ordered K0.75Na0.25 (Fm-3m, #225) by PBEsol → bulk modulus 4 GPa
TaWN2 (Pmm2, #25), oxygen at the nitrogen position (next to 6 Ta), 1 in every 12 substituted by r2SCAN+D3(BJ) (remark: doubtful: it includes the strain energy of another functional's geometry) → substitution energy 0.0 eV
ZrAgCu4 (F-43m, #216), neutral antisite zirconium on the copper sublattice, 24-atom supercell, referenced to the pure elements by PET-OMat-S (machine-learned potential) → defect formation energy 1.6 eV
TiWTa2Ge4Si4 (C222, #21) by PBEsol → density of states within about 0.4 eV of the Fermi level 0.385 states/eV per atom, energy of mixing from TiTaGe2Si2 and WTaGe2Si2 in the F222 structure -0.421 meV/atom
GdScSi2 (Amm2) by PBE → net moment 1.8 μB per atom
CuYOS (R3m, #160), (11-20) slab, 7.6 Å slab by PBEsol → ionization potential 4.1 eV
gray antimony (Sb), (0001) slab, 18.4 Å slab by PBEsol → mean distance to the nearest neighbour 2.925 Å, distance between the film's outermost nuclei 16.32 Å, shortest distance between two atoms 2.924 Å
CoVTe4 (P-6m2, #187), molybdenum at the vanadium position, 1 in every 4 substituted by rev-vdW-DF2 → substitution energy 0.3 eV
Cs2PdCl4 (P4/mmm) by PBE0@PBE → calculated gap between filled and empty levels 4.072 eV
Ga2AlSb3 (Cm, #8), neutral antisite gallium on the aluminum sublattice, 30-atom supercell, referenced to the pure elements by r2SCAN → defect formation energy 0.0 eV
MgCdS2 (P3m1), (11-20) surface, 6.0 Å film by LDA → ionization potential 6.4 eV
CrPI (R3m), sheet, 4 layers by rev-vdW-DF2 → cleavage energy 0.4 J/m²
ordered In0.75Al0.25As0.625P0.125Sb0.25 (Imm2, #44) by PET-MAD-S 1.6 (machine-learned potential) → energy of formation -0.4 eV per atom
indium mononitride (F-43m, #216) by r2SCAN → volume 16 Å³ per atom [measured: InN (P63mc): volume 15.39 Å³/atom (diffraction)]
HgZnS2 (P3m1) by PBEsol → calculated smallest direct gap 0.426 eV
ordered Sn0.5Ge0.5F2 (P21, #4) by HSEsol → calculated smallest direct gap 5.204 eV